Calculated properties

Formula & Symmetry & System & Theory & Remark & Result & experiment \\
\hline
chromous iodide & P21 & -1% strain applied along the [100] axis & SevenNet-l3i5+D3(BJ) (machine-learned potential) & - & volume per atom 31 Å^3/atom & unstrained CrI2 (Cmc21): volume = 33.43 Å³/atom (diffraction) \\
LaSbSc2O6 & R32 & pressure: 12 GPa & r²SCAN & - & volume strain εV -6.490 % & - \\
Sn2Si2CGe3 & R3m & - & PET-OMat-S (machine-learned potential) & - & K0 60 GPa & - \\
Pb2SbVO6 & Amm2 & - & SCAN & - & density of states within about 0.2 eV of the Fermi energy 0.245 states/eV per atom; spin polarization near the Fermi level 82.87 %; largest local spin magnetic moment μ_spin 1.573 μB & - \\
CuNiAl3 & P3m1 & - & revPBE & - & density of states within about 0.2 eV of the Fermi energy 0.203 states/eV per atom & - \\
InGaAlAs3 & P3m1 & - & SevenNet-l3i5 (machine-learned potential) & without LO-TO splitting & ω_max(Γ) 334 cm^-1 & - \\
CrTi2VC4 & C2/m & -1.6% biaxial strain in the (100) plane & MACE-MPA-0 (machine-learned potential) & - & strain-induced change in total energy 8.468 meV atom⁻¹; ⟨σ∥⟩ (tension positive) -9.442 GPa & - \\
SiGe & Cm & at 1.5 GPa & MACE-MPA-0 (machine-learned potential) & - & lowest q = 0 optical phonon frequency ν_opt (minus sign if imaginary) 99.30 cm^-1 & - \\